Computed values

MgSnN2 in R3m by DFT-r2SCAN -> V/N 14.1 Å³ per atom
Sn5SiGe6 in P3m1, -2% biaxial strain in the (11-20) plane by GFN1-xTB (tight binding) -> V/N 27.1 Å³ per atom
MnP-type NiGe, -1.5% uniaxial strain along [100] by DFT-PBEsol -> V/N 13.1 Å³ per atom [measured: unstrained NiGe (Pnma): volume 13.40 Å³/atom (diffraction)]
Cd3HgSTe3 in R3m by DFT (LDA) -> V/N 30.3 Å³ per atom
NaS in P6_3/mmc, at 6 GPa by DFT-PBE -> V/N 19.2 Å³ per atom [measured: NaS (R-3m) at ambient pressure: volume 26.23 Å³/atom (diffraction)]
Co3Cu in C2/m by BLYP -> V/N 11.6 Å³ per atom
L12 ScAl3 by DFT (LDA) -> V/N 16.4 Å³ per atom
B2CS in R3m, -1.2% biaxial strain in the (11-20) plane by PET-MAD-S 1.6 (machine-learned potential) -> V/N 8.9 Å³ per atom
BaPbO2 in R-3m by r²SCAN+rVV10 -> V/N 23.7 Å³ per atom
Na2TiWO6 in P4/mmm by DFT-PBEsol -> V/N 11.5 Å³ per atom
orthorhombic SiSe2 in Ibam, -1.5% biaxial strain in the (001) plane by PBEsol+D3 (remark: doubtful: it relaxed to a cell whose proportions differ from the given one's by over 8%) -> V/N 24.9 Å³ per atom [measured: unstrained SiSe2 (Ibam): volume 28.28 Å³/atom (diffraction)]
InAl3PAs3 in R3m by GFN1-xTB (tight binding) -> V/N 22.6 Å³ per atom
ordered Cd0.2Mg0.8O in I-4m2 by SCAN -> V/N 12.6 Å³ per atom
NaCl-type TmAs by PET-OMat-S (machine-learned potential) -> V/N 23.7 Å³ per atom [measured: volume 23.28 Å³/atom (diffraction)]
MgZnO2 in P3m1, -2.4% biaxial strain in the (0001) plane by DFT-PBEsol -> V/N 11.5 Å³ per atom
GeVCSn in R3m by rev-vdW-DF2 -> V/N 17.9 Å³ per atom